DFT results

When RbAuCl3 (C2/m, monoclinic) is calculated with r2SCAN meta-GGA, the calculated band gap is 0.9 eV.
When an isolated sheet of InGaSe2 (P-3m1, trigonal) (3 layers) is calculated with HSE06 hybrid DFT, the calculated band gap is 1.6 eV.
We ran r2SCAN meta-GGA on the (110) surface of PtMn (P4/mmm) (10.1 Å film) (remark: not the ground state) and found that its calculated band gap is 0.0 eV. In the lab, bulk PtMn (P4/mmm) shows a band gap of 0 eV (metallic, no gap).
When the (001) face of HfZrO4 (P-42_1m, tetragonal) (19.3 Å film) is calculated with r2SCAN meta-GGA, the calculated band gap is 4.1 eV.
We ran HSE06@PBE on MgZnO2 (P3m1, trigonal) and found that its calculated band gap is 3.4 eV. In the lab, MgZnO2 (alloy, P63mc) shows a band gap of 4.5 eV (film).
When Mg3Cu2Ag3 (C222) is calculated with r2SCAN meta-GGA, the calculated band gap is 0.0 eV.
We ran DFT (PBE) on the (100) surface of W2MoSi6 (C2/m) (7.9 Å film) and found that its calculated band gap is 0.0 eV.
When an isolated sheet of HfTaPtSe6 (Cm, monoclinic) (1 layer) is calculated with DFT-LDA, the calculated band gap is 0.0 eV.
When the (110) face of LiAlF4 (P-43m, cubic) (11.7 Å film) is calculated with HSE06@PBE, the calculated band gap is 8.8 eV.
We ran DFT (PBE) on Ga3P2As (I-4m2) and found that its calculated band gap is 1.4 eV.
When the (100) face of SnSi2 (I-4m2, tetragonal) (6.2 Å film, hydrogen-capped) is calculated with HSE06@PBE, the calculated band gap is 1.6 eV.
We ran DFT (PBE) on Y4P2Se2S (P-42m) (remark: doubtful: the gap is so narrow that the bands may be crossed or inverted) and found that its calculated band gap is 0.1 eV.
When rock-salt ZnO is calculated with PBE0@PBE, the calculated band gap is 3.2 eV. Experiment gives ZnO (P63mc) a band gap of 3.37 eV (powder, 10 K, photoluminescence).
When an isolated sheet of germanane (GeH) (P-3m1, trigonal) (1 layer) is calculated with r²SCAN+rVV10, the calculated band gap is 1.6 eV.
We ran HSE06@PBE on an isolated sheet of HfZrS4 (C2/m, monoclinic) (1 layer) and found that its calculated band gap is 2.0 eV.
We ran DFT (PBEsol) on the (010) face of Sc2GaN3 (Immm, orthorhombic) (9.0 Å film) and found that its calculated band gap is 0.9 eV.